Computed values

At the GGA-PBEsol level, AgNO3 (space group R3c, #161) shows a calculated minimum direct band gap of 1.663 eV.
According to GW (G₀W₀@PBE), Ge4S2SeTe (space group Pm) has a calculated minimum direct band gap of 1.089 eV.
At the HSE06@PBE level, Bi2O2Se (space group I4/mmm, #139) (+3.6% (110) biaxial strain) shows a calculated minimum direct band gap of 1.837 eV.
In experiments on In0.5Ga0.5As (alloy, F-43m), the band gap is 0.72 eV (polycrystal, 300 K, direct, n = 5e16 to 2.5e18 cm-3, photoconductivity). At the HSE level, CuAu-type In0.5Ga0.5As shows a calculated minimum direct band gap of 0.412 eV.
At the HSE06@PBE level, Ga8Te2Se3S3 (space group Cm) shows a calculated minimum direct band gap of 1.603 eV.
At the GLLB-SC level, AlB3N4 (space group Pmm2) (at 0.5 GPa) shows a calculated minimum direct band gap of 5.176 eV.
According to DFT-LDA, InBN2 (space group P3m1, #156) has a calculated minimum direct band gap of 0.836 eV.
According to GW (G₀W₀@PBEsol), Al2PAs (space group R3m) (+3% biaxial strain in the (0001) plane) has a calculated minimum direct band gap of 2.398 eV.
According to HSE06@PBE, Sn2F3I (space group Cmcm, #63) (+1% strain along [100], no Poisson relaxation) has a calculated minimum direct band gap of 3.243 eV.
According to GGA-PBEsol, the magnesium zinc tin oxide MgZnSnO4 (space group Imma, #74) (P = 3 GPa) has a calculated minimum direct band gap of 1.518 eV.
According to PBE+D4, ordered K2LiAs0.5P0.5 (space group Amm2, #38) (+1.5% (001) biaxial strain) has a calculated minimum direct band gap of 0.929 eV.
According to PBE0, BiTl2SbTe4 (space group C2/m, #12) has a calculated minimum direct band gap of 0.870 eV.
According to DFT-LDA, the titanium sulfide TiS2 (space group I-42d, #122) has a calculated minimum direct band gap of 1.695 eV.
At the r²SCAN+D3(BJ)-ATM level, YInAlGaO6 (space group R3) (+0.5% biaxial strain in the (0001) plane) shows a calculated minimum direct band gap of 3.490 eV.
As measured, MgO (cubic, Fm-3m) at ambient pressure has a band gap of 7.5 eV. According to r²SCAN, MgO (space group Fm-3m) (at 10 GPa) has a calculated minimum direct band gap of 6.252 eV.
In the lab, Ba2BiTaO6 (R-3) shows a band gap of 3.2 eV (film, 40 nm, optical absorption). According to GGA-PBEsol, the barium bismuth tantalum oxide Ba2BiTaO6 (space group Pmm2, #25) has a calculated minimum direct band gap of 2.246 eV.
According to HSE06@PBE, a two-dimensional structure of tungsten molybdenum telluride W2MoTe6 has a calculated minimum direct band gap of 1.655 eV.
At the SCAN level, GeHf2N4 (space group Pm, #6) shows a calculated minimum direct band gap of 1.583 eV.
According to GW (G₀W₀@PBE), NaBiO2 (space group P4mm) has a calculated minimum direct band gap of 2.287 eV.
At the PBE0@PBE level, a sheet of Bi2S3 (-1% biaxial strain in its plane) shows a calculated minimum direct band gap of 2.681 eV.
At the GGA-PBE level, the barium strontium titanium oxide Ba2SrTi3O9 (space group P-3m1, #164) (uniaxial [11-20] strain of -1%) shows a calculated minimum direct band gap of 1.895 eV.
At the HSE06@PBE level, KLiMoO4 (space group Cm) shows a calculated minimum direct band gap of 5.878 eV.
According to HSE06@PBE, ordered Hf0.75Zr0.25S2 (space group P-42m, #111) has a calculated minimum direct band gap of 1.936 eV.
According to HSE06@PBE, ordered Ba0.5Ca0.5ZrO3 (space group P4/mmm, #123) has a calculated minimum direct band gap of 5.489 eV.